Task: estimate the r²SCAN+rVV10 result for Cd2MnI5Cl (Cm) (-1.5% uniaxial strain along [100]).
Answer: largest local spin magnetic moment μ_spin 4.515 Bohr magnetons, strain energy 0.935 meV per atom and stress along the uniaxial loading direction (positive for tension) -0.598 GPa

Q: What does TASK give for spinel CdV2O4 (remark: not the ground state)?
A: The largest local spin magnetic moment μ_spin is 2.003 Bohr magnetons.
In the lab, CdV2O4 (I41/amd) shows an ordered moment of 1.19 μB (powder, for V).